Computed values

## vacancy-ordered double perovskite Cs₂SnBr₆ (space group Fm3̄m)
PBEsol+D3 results
average volume per atom: 33.0 Å3/atom

## Zr₃Bi (space group P6₃/mmc)
DFT-PBEsol results
average volume per atom: 22.2 Å3/atom

## CaNiVO₄ (space group Pmmn)
PBE+U results
average volume per atom: 12.2 Å3/atom

## Nb₆Ni₁₆Si₇ G phase
DFT-PBE results
average volume per atom: 12.3 Å3/atom

## AgAsO₂ (space group C2)
PET-OMat-S (machine-learned potential) results
average volume per atom: 17.4 Å3/atom

## Tb₂Ni₃Si₅ (space group Ibam)
DFT-PBE results
average volume per atom: 15.1 Å3/atom

## Bi₂O₂Te (space group I4/mmm)
PBE+D3(BJ) results
average volume per atom: 20.4 Å3/atom

## CrMoNi₆ (space group P6̄m2), P = 2.5 GPa
DFT-PBEsol results
average volume per atom: 11.0 Å3/atom

## ordered In₀.₅Ga₀.₅As₀.₅Sb₀.₅ (space group R3m)
DFT (r2SCAN) results
average volume per atom: 28.7 Å3/atom

## Cr₃C₂N (space group P6̄2m), -1.6% (0001) biaxial strain
AM05 results
remark: doubtful
average volume per atom: 7.7 Å3/atom

## ordered Al₀.₅In₀.₅Sb (space group F4̄3m)
SevenNet-0 (machine-learned potential) results
average volume per atom: 33.2 Å3/atom

## ordered LiTa₀.₅Nb₀.₅O₃ (space group C2), -2.25% (001) biaxial strain
DFT (r2SCAN) results
average volume per atom: 11.4 Å3/atom

## ZrTaSiGe (space group Pmm2)
PET-OMAD-S (machine-learned potential) results
average volume per atom: 17.1 Å3/atom

## Cs₂PdI₂F₄ (space group C2/m), -1% uniaxial deformation along [010]
DFT-PBE results
remark: doubtful: the cell may not be fully relaxed
average volume per atom: 31.9 Å3/atom

## thortveitite-type In2Ge2O7 (space group C2/m)
DFT-PBEsol results
average volume per atom: 13.1 Å3/atom
observed: volume 12.54 Å³/atom (diffraction)

## CsAu₃SbCl (space group P3m1)
DFT-PBE results
average volume per atom: 35.8 Å3/atom